Simulation summary

Compound; Space group; Case; Functional; Result; experiment
Sn5SSe3Te; R3m, No. 160; -; DFT (PBEsol); "unit-cell parameter a 4.229 Å; lattice parameter c 51.59 Å; volumetric mass density 6.171 g/cc; mean nearest-neighbor separation 2.962 Å; shortest Se–X distance (X in the first shell) 2.969 Å; distance from Se to its farthest first-shell neighbor 2.986 Å"; -
Ga2Al4P3Sb3; P-4m2, No. 115; (001) plane strained biaxially by -1.2%; hybrid DFT (HSE06); "unit-cell parameter a 4.052 Å; lattice parameter c 17.67 Å; volumetric mass density 4.038 g/cc; mean nearest-neighbor separation 2.459 Å; shortest Ga–X distance (X in the first shell) 2.419 Å; distance from Ga to its farthest first-shell neighbor 2.594 Å"; -
Lu2AlNbO7; Cm, No. 8; (001) plane strained biaxially by +1.6%; DFT (r2SCAN); "unit-cell parameter a 6.773 Å; unit cell dimension b 9.317 Å; lattice parameter c 5.115 Å; volumetric mass density 6.106 g/cc; mean nearest-neighbor separation 1.883 Å; shortest Al–X distance (X in the first shell) 1.781 Å"; -
Cu3Fe2Co; Pm, No. 6; pressure: 6 GPa; DFT (PBEsol); "unit-cell parameter a 2.427 Å; unit cell dimension b 4.084 Å; lattice parameter c 6.681 Å; volumetric mass density 9.191 g/cc; mean nearest-neighbor separation 2.427 Å; shortest Fe–X distance (X in the first shell) 2.427 Å"; -
Al3P2As; P3m1, No. 156; pressure: 1 GPa; DFT (PBEsol); "unit-cell parameter a 3.901 Å; lattice parameter c 9.559 Å; volumetric mass density 2.870 g/cc; mean nearest-neighbor separation 2.373 Å; shortest Al–X distance (X in the first shell) 2.360 Å; distance from Al to its farthest first-shell neighbor 2.444 Å"; -
Co2NiCu2; C2/m, No. 12; under uniaxial strain of +1% in the [010] direction; DFT (PBEsol); "unit-cell parameter a 8.243 Å; unit cell dimension b 2.491 Å; lattice parameter c 6.071 Å; volumetric mass density 9.326 g/cc; mean nearest-neighbor separation 2.414 Å; shortest Co–X distance (X in the first shell) 2.357 Å"; -
Rb2TeSeS4; P1, No. 1; under uniaxial strain of +1.2% in the [001] direction; hybrid DFT (HSE06); "unit-cell parameter a 6.304 Å; unit cell dimension b 6.253 Å; lattice parameter c 7.445 Å; volumetric mass density 3.210 g/cc; mean nearest-neighbor separation 2.463 Å; shortest Te–X distance (X in the first shell) 2.614 Å"; -
Ca2ZnNSb; P21/m; +0.5% biaxial strain in the (100) plane; hybrid DFT (HSE06); "unit-cell parameter a 6.936 Å; unit cell dimension b 4.046 Å; lattice parameter c 8.331 Å; volumetric mass density 4.205 g/cc; mean nearest-neighbor separation 2.251 Å; shortest Sb–X distance (X in the first shell) 2.577 Å"; -
Pb4Sn2Se3Te3; Cm, No. 8; pressure: 1.5 GPa; DFT (PBEsol); "unit-cell parameter a 14.46 Å; unit cell dimension b 4.363 Å; lattice parameter c 12.31 Å; volumetric mass density 7.980 g/cc; mean nearest-neighbor separation 3.021 Å; average nearest-neighbor distance at the 6-coordinate Sn site 3.027 Å"; -
Ga4Al2N5P; Cm, No. 8; pressure: 2 GPa; DFT (r2SCAN); "unit-cell parameter a 12.10 Å; unit cell dimension b 3.260 Å; lattice parameter c 7.741 Å; volumetric mass density 4.890 g/cc; mean nearest-neighbor separation 1.954 Å; shortest P–X distance (X in the first shell) 2.194 Å"; -
Cs2UO4; Cmmm, No. 65; under uniaxial strain of +1% in the [100] direction; hybrid DFT (HSE06); "unit-cell parameter a 9.401 Å; unit cell dimension b 11.25 Å; lattice parameter c 3.573 Å; volumetric mass density 4.990 g/cc; mean nearest-neighbor separation 2.297 Å; shortest Cs–X distance (X in the first shell) 2.999 Å"; unstrained Cs2UO4 (tetragonal, I4/mmm): density = 6.6 g/cm³ (298 K)
tetrabasic lead sulfate (Pb5SO8); -; -; DFT (PBEsol); "unit-cell parameter a 7.344 Å; unit cell dimension b 11.67 Å; lattice parameter c 11.56 Å; volumetric mass density 8.018 g/cc; mean nearest-neighbor separation 1.981 Å; conventional-cell β 90.37 °"; a = 7.297, b = 11.698, c = 11.498 Å (diffraction, on the paper's own axes), density = 8.15 g/cm³
RhCu2Al4; Cmmm, No. 65; -; DFT (r2SCAN); "unit-cell parameter a 6.078 Å; unit cell dimension b 8.093 Å; lattice parameter c 4.051 Å; volumetric mass density 5.631 g/cc; mean nearest-neighbor separation 2.527 Å; shortest Cu–X distance (X in the first shell) 2.525 Å"; -
ZnInGaSe3Te; P1, No. 1; P1 ordered phase, 100% dissimilar pairs; hybrid DFT (HSE06); "unit-cell parameter a 5.894 Å; unit cell dimension b 5.887 Å; lattice parameter c 6.906 Å; volumetric mass density 5.213 g/cc; mean nearest-neighbor separation 2.489 Å"; -
TiNbMo2O6; R3; -; DFT (r2SCAN); "unit-cell parameter a 5.000 Å; lattice parameter c 15.39 Å; volumetric mass density 6.408 g/cc; mean nearest-neighbor separation 2.028 Å; shortest Ti–X distance (X in the first shell) 1.953 Å; distance from Ti to its farthest first-shell neighbor 2.084 Å"; -
MgSc2Ir; P4/mmm, No. 123; (110) plane strained biaxially by +0.5%; DFT (r2SCAN); "unit-cell parameter a 3.138 Å; lattice parameter c 8.348 Å; volumetric mass density 6.190 g/cc; mean nearest-neighbor separation 2.860 Å; shortest Ir–X distance (X in the first shell) 2.767 Å; distance from Ir to its farthest first-shell neighbor 2.785 Å"; -
Ga5N3P2; R3m; -; DFT (r2SCAN); "unit-cell parameter a 3.449 Å; lattice parameter c 42.75 Å; volumetric mass density 5.120 g/cc; mean nearest-neighbor separation 2.047 Å; shortest Ga–X distance (X in the first shell) 1.949 Å; distance from Ga to its farthest first-shell neighbor 2.310 Å"; -
Ba3Au4In2; C2/m, No. 12; -; DFT (r2SCAN); "unit-cell parameter a 12.49 Å; unit cell dimension b 4.813 Å; lattice parameter c 9.660 Å; volumetric mass density 8.933 g/cc; mean nearest-neighbor separation 3.005 Å; conventional-cell β 113.7 °"; -
RhNi3; Pmmn, No. 59; -; DFT (PBEsol); "unit-cell parameter a 4.098 Å; unit cell dimension b 5.043 Å; lattice parameter c 4.384 Å; volumetric mass density 10.23 g/cc; mean nearest-neighbor separation 2.490 Å"; -
C2H2N2O; Pnma, No. 62; pressure: 2 GPa; HSE06+D3; "unit-cell parameter a 8.375 Å; lattice parameter c 6.918 Å; volumetric mass density 1.643 g/cc; mean nearest-neighbor separation 1.117 Å; shortest C–X distance (X in the first shell) 1.149 Å; distance from C to its farthest first-shell neighbor 1.471 Å"; C2H2N2O (Pnma): a = 8.519, b = 5.427, c = 7.235 Å (single crystal, 293 K, single-crystal X-ray diffraction, on the paper's own axes)
NaLiMnS2; Cm, No. 8; -; DFT (r2SCAN); "unit-cell parameter a 6.946 Å; unit cell dimension b 4.027 Å; lattice parameter c 6.763 Å; volumetric mass density 2.615 g/cc; mean nearest-neighbor separation 2.481 Å; conventional-cell β 90.13 °"; -
Mg4CuGa; I422, No. 97; (110) plane strained biaxially by +1.6%; DFT (r2SCAN); "unit-cell parameter a 6.604 Å; lattice parameter c 5.292 Å; volumetric mass density 3.318 g/cc; mean nearest-neighbor separation 2.747 Å; shortest Cu–X distance (X in the first shell) 2.646 Å; distance from Cu to its farthest first-shell neighbor 2.816 Å"; -
MgInSnSb; P4mm; -1.5% uniaxial strain along [001]; DFT (r2SCAN); "unit-cell parameter a 3.379 Å; lattice parameter c 8.975 Å; volumetric mass density 6.152 g/cc; mean nearest-neighbor separation 3.183 Å; shortest Mg–X distance (X in the first shell) 3.098 Å; distance from Mg to its farthest first-shell neighbor 3.379 Å"; -
TaNiPt; C2/m, No. 12; (001) plane strained biaxially by +2%; DFT (r2SCAN); "unit-cell parameter a 4.789 Å; unit cell dimension b 8.407 Å; lattice parameter c 8.998 Å; volumetric mass density 15.94 g/cc; mean nearest-neighbor separation 2.571 Å; shortest Ta–X distance (X in the first shell) 2.495 Å"; -
Nb12InAl3; Pmmm; -1.5% uniaxial strain along [010]; DFT (r2SCAN); "unit-cell parameter a 5.229 Å; unit cell dimension b 5.157 Å; lattice parameter c 10.45 Å; volumetric mass density 7.723 g/cc; mean nearest-neighbor separation 2.626 Å; shortest Nb–X distance (X in the first shell) 2.466 Å"; -
TlH2N; P2_1/m, No. 11; -; r²SCAN+rVV10; "unit-cell parameter a 5.555 Å; unit cell dimension b 3.493 Å; lattice parameter c 5.619 Å; volumetric mass density 6.920 g/cc; mean nearest-neighbor separation 1.380 Å; conventional-cell β 104.0 °"; -
GeS2; P4_2/nmc, No. 137; under uniaxial strain of +3% in the [001] direction; HSE06+D3; "unit-cell parameter a 3.468 Å; lattice parameter c 11.80 Å; volumetric mass density 3.200 g/cc; mean nearest-neighbor separation 2.229 Å; shortest S–X distance (X in the first shell) 2.229 Å; distance from S to its farthest first-shell neighbor 2.229 Å"; "unstrained GeS2 (P42/nmc): a = 3.469, c = 10.975 Å (powder, Rietveld refinement); unstrained GeS2 (phase not stated): density = 3.01 g/cm³"
NaAgBaFeV2O8; P3m1, No. 156; -; hybrid DFT (HSE06); "unit-cell parameter a 5.527 Å; lattice parameter c 6.953 Å; volumetric mass density 5.000 g/cc; mean nearest-neighbor separation 1.884 Å"; -
GeSiO4; C222_1, No. 20; (010) plane strained biaxially by +0.5%; DFT (PBEsol); "unit-cell parameter a 7.111 Å; unit cell dimension b 7.072 Å; lattice parameter c 7.049 Å; volumetric mass density 3.086 g/cc; mean nearest-neighbor separation 1.649 Å; shortest O–X distance (X in the first shell) 1.630 Å"; -
WMoSi3C5; R3m, No. 160; (0001) plane strained biaxially by -4.5%; DFT (r2SCAN); "unit-cell parameter a 2.959 Å; lattice parameter c 41.94 Å; volumetric mass density 6.645 g/cc; mean nearest-neighbor separation 1.875 Å; shortest Mo–X distance (X in the first shell) 1.994 Å; distance from Mo to its farthest first-shell neighbor 2.109 Å"; -
V2Cr3; I4/mmm, No. 139; (001) plane strained biaxially by -3%; DFT (r2SCAN); "unit-cell parameter a 2.788 Å; lattice parameter c 14.77 Å; volumetric mass density 7.456 g/cc; mean nearest-neighbor separation 2.435 Å; shortest V–X distance (X in the first shell) 2.461 Å; distance from V to its farthest first-shell neighbor 2.945 Å"; -
CoNiSi2; P2_1/m, No. 11; -; DFT (r2SCAN); "unit-cell parameter a 4.711 Å; unit cell dimension b 2.848 Å; lattice parameter c 6.623 Å; volumetric mass density 6.495 g/cc; mean nearest-neighbor separation 2.328 Å; conventional-cell β 90.03 °"; -